Crystal; Symmetry; Case; experiment; Theory; Remark; Result
anatase (TiO2); -; -; volume 11.17 Å³/atom (diffraction); CHGNet 0.3.0 (machine-learned potential); -; volume 11.7 Å³/atom
BaZrAu4Al4; P4mm, #99; at 8 GPa; -; r²SCAN; -; density of states within about 0.2 eV of the Fermi level 0.465 states/eV per atom
In5AlSb6; Immm; -; -; GGA-PBEsol; doubtful: it includes the strain energy of another functional's geometry; formation energy 0.08 eV/atom
Ti2Ge; Fd-3m, #227; -; -; LAK; doubtful: it includes the strain energy of another functional's geometry; formation energy 0.03 eV/atom
InPO4; Pnma; -; -; GGA-PBEsol; -; calculated smallest direct gap 3.038 eV
Fe3CoB2; Fmm2, #42; +1.6% (010) biaxial strain, out-of-plane dimension fixed; -; LDA; -; "mean distance to the nearest neighbour 2.108 Å; shortest distance from B to its first shell of neighbours 2.077 Å; longest distance from B to its first shell of neighbours 2.143 Å"
BiGaO3; I4/mcm, #140; -; -; GGA-PBE; -; formation energy -1.41 eV/atom
tetragonal HfO2; -; ε_biax = +0.75% in the (001) plane; -; GGA-PBE; -; "energy relative to the unstrained cell 2.003 meV/atom; mean in-plane stress, positive in tension 4.161 GPa"
MnVBi2; P-3m1, #164; -; -; GGA-PBE; -; formation energy 0.28 eV/atom
Sc2FeRh5B2; P4/mbm, #127; -; a = 9.284, c = 3.059 Å (298 K); GGA-PBE; -; "lattice constant a 9.287 Å; lattice constant c 3.086 Å"
Li2P3; C2/m; at 6 GPa; -; GW (G0W0 from PBE); -; calculated smallest direct gap 1.297 eV
SrAl2Si2; P-3m1, #164; -; -; GGA-PBE; -; volume 22.8 Å³/atom
NiCu7In4; P-3m1, #164; at 8 GPa; -; r²SCAN; -; volume 13.8 Å³/atom
InGaTe2; -; ultrathin sheet; -; PET-OMat-S (machine-learned potential); -; mean in-plane Young's modulus of the sheet 43.70 N/m
LaSc2S4Br; P4/mmm, #123; -; -; PET-MAD-S 1.6 (machine-learned potential); -; "elastic constant C44 7.24 GPa; Poisson's ratio (Hill average) 0.371; longitudinal speed of sound in a polycrystal 4.939 km/s; transverse speed of sound in a polycrystal 2.236 km/s; elastic Debye temperature 242.3 K"
K3ClI2; P-3m1, #164; +2.4% (11-20) biaxial strain, out-of-plane dimension fixed; -; r²SCAN; without LO-TO splitting; highest zone-center phonon 145 cm-1